Calculated properties

With vdW-DF3-opt2, we obtain for CH4 [#217] (at 0.5 GPa) (remark: doubtful: the pseudopotential, basis or grid may have caused an error) a V/N of 8.3 A^3/atom.
With DFT (PBEsol), we obtain for AlB2 [#191] a V/N of 8.5 A^3/atom.
Calculations on Pt7Te [#225] with DFT (PBEsol) yield a V/N of 15.8 A^3/atom.
Calculations on In4AsPSb2 [#8] with vdW-DF3-opt2 yield a V/N of 31.0 A^3/atom.
Calculations on NiBa2SeO6 [#225] with r2SCAN meta-GGA (remark: not the ground state) yield a V/N of 12.5 A^3/atom.
With HSE06 hybrid DFT, we obtain for Ga2Au2YMg [#164] a V/N of 19.4 A^3/atom.
With rVV10, we obtain for PbSnSeTe [#26] a V/N of 32.3 A^3/atom.
With DFT-LDA, we obtain for ZrPt2S2Te4 [P3m1] (+1.5% biaxial strain in the (0001) plane) a V/N of 22.7 A^3/atom.
Calculations on InSr3O [#221] (+2% biaxial strain in the (001) plane) with HSE03 yield a V/N of 28.7 A^3/atom.
Calculations on Cu3Au-type SnPt3 (+2% biaxial strain in the (001) plane) with r2SCAN+SOC yield a V/N of 16.5 A^3/atom. Measurements on unstrained SnPt3 (Pm-3m) find a volume of 16.00 Å³/atom (diffraction).
Calculations on V2Ta2GeSi [#99] with r2SCAN-L yield a V/N of 14.9 A^3/atom.
Calculations on γ-GaSe with DFT-LDA yield a V/N of 23.8 A^3/atom. Experimentally, GaSe (P63/mmc) has a volume of 24.13 Å³/atom (diffraction).